DFT results

Crystal, Symmetry, System, Method, Remark, Result, measured
germanium dioxide, No. 60, -, HSE06, -, theoretical smallest direct gap 4.01 eV, "GeO2 (rutile, P42/mnm): optical gap = 5.35 eV (direct-allowed transition)"
CrB-type scandium monosilicide, No. 63, -, r²SCAN, -, magnetization M 0.0 Bohr magnetons per atom, -
La4Si2PO8Cl, Pnma, -, HSE06, -, theoretical Eg^SOC 3.06 eV, -
LiCuCdSiSe4, I-4, -, HSE06, -, theoretical bandgap energy 2.1 eV, -
Zn6Ti13O32, No. 10, -, HSE06, -, V/N 11 Å³ per atom, -
Pb2UO5(001), No. 14, -, "HSE06, as a correction to r2SCAN+rVV10", a learned potential puts a cut that couldn't be used 0.14 J/m² lower, ionisation potential at the HSE06 level 5.11 eV; electron affinity (EA) from the HSE06 hybrid functional 1.98 eV, -
MnScAlO4, Pnma, -, r2SCAN+U, -, shear modulus 57 GPa; E 150 GPa, -
BeAl27C20As, No. 8, -, SCAN, -, magnetization M 0.0 Bohr magnetons per atom, -
In2SiF6, No. 225, -, "derived from HSE06, and from the study of self-trapping (r2SCAN, with the carrier's self-interaction removed), with any spin-orbit correction", -, "theoretical energy gap, corrected for any spin-orbit coupling, minus the depth of the self-trapped hole (STH) state measured from the VBM 0.45 eV", -
magnesium cyanamide, No. 166, -, r²SCAN, -, V/N 11 Å³ per atom, -
RuSbS, No. 61, -, r2SCAN+rVV10, -, V/N 18 Å³ per atom, -
InGa3Te4, No. 143, -, HSE06, -, theoretical smallest direct gap 1.55 eV, -
GdGa15As16, I-43m, -, HSEsol, -, volumetric mass density 5.43 g cm⁻³; energy above the convex hull of competing phases 78 meV per atom, -
NaLiTlMgSbSe4, No. 186, -, r²SCAN, -, heat of formation -0.9 eV atom⁻¹, -
Li7AgCo8C32O32, Cm, "(20-1) surface, no spin", r²SCAN, perhaps lowered by a distortion, surface formation energy 0.1 J/m², -
Tl3Zr6N4, No. 63, spin-paired calculation, r²SCAN, -, volumetric mass density 9.40 g cm⁻³; cohesion energy 5.79 eV atom⁻¹; D(EF) 0.582 per eV per atom, -
tin selenide, No. 44, -, r2SCAN+rVV10, with spin-orbit coupling, energy above the convex hull of competing phases 41 meV per atom, -
orthorhombic barium metaniobate(021), No. 20, -, r²SCAN, -, surface formation energy 1.0 J/m², -
SrPdSe, No. 139, -, HSE06, -, theoretical smallest direct gap 1.31 eV; theoretical Eg^SOC 0.72 eV, -
isoferroplatinum (FePt3), -, -, r²SCAN, -, heat of formation -0.3 eV atom⁻¹, formation enthalpy = -82.6 kJ/mol (give or take 0.024)
tantalum oxide dichloride, No. 12, -, r2SCAN+rVV10, -, interlayer sliding barrier 4.91 meV Å⁻²; interlayer slip barrier (harder-to-shear interface if there are two) 4.91 meV Å⁻², -
Fe6Ga2N, No. 225, -, r²SCAN, -, volumetric mass density 7.78 g cm⁻³; energy above the convex hull of competing phases 140 meV per atom; cohesion energy 4.34 eV atom⁻¹; D(EF) 0.66 per eV per atom, -
RbTlTi2O5, No. 8, -, HSE06, -, theoretical smallest direct gap 4.08 eV; theoretical Eg^SOC 3.83 eV; volumetric mass density 5.15 g cm⁻³; energy above the convex hull of competing phases 30 meV per atom, -
Be3GePN5, No. 81, -, r²SCAN, -, volumetric mass density 4.01 g cm⁻³; energy above the convex hull of competing phases 25 meV per atom; cohesion energy 5.24 eV atom⁻¹, -